In the lab, SiO2 (P42/mnm) shows an optical gap of 8.75 eV (single crystal, 290 K, optical absorption threshold). high cristobalite (SiO$_{2}$) was studied in B3LYP, where its calculated smallest direct gap equals 7.297 eV. Within vdW-DF-cx, Bi1 Ga1 Ge2 Se5 (P3m1, #156) is found to have a calculated smallest direct gap of 0.411 eV. When unstrained BaZrO3 (cubic perovskite, Pm-3m) is measured, the smallest direct gap is 4.89 eV (UV-visible transmittance). Within GW (G0W0@PBE), cubic BaZrO3 (Pm-3m) (+1.5% biaxial strain in the (001) plane) is found to have a calculated smallest direct gap of 4.699 eV. Bi3SbSe3Te3 (Cm) (+1% biaxial strain in the (001) plane) was studied in HSE06@PBE, where its calculated smallest direct gap equals 0.890 eV. Within revPBE+D3(BJ), Li2 Mg1 O8 P2 Pb1 (P$\bar{3}$, #147) (in the Li$_{2}$BaMgP$_{2}$O$_{8}$ lattice) is found to have a calculated smallest direct gap of 4.755 eV. Ga2AlAs3 (Imm2) (+1.5% biaxial strain in the (001) plane) was studied in PBE, where its calculated smallest direct gap equals 0.396 eV. Cd5 Te6 Zn1 (R3, #146) was studied in HSE06@PBE, where its calculated smallest direct gap equals 1.545 eV. A free-standing 2D crystal of Cd1 Cl2 was studied in HSE06, where its calculated smallest direct gap equals 5.536 eV.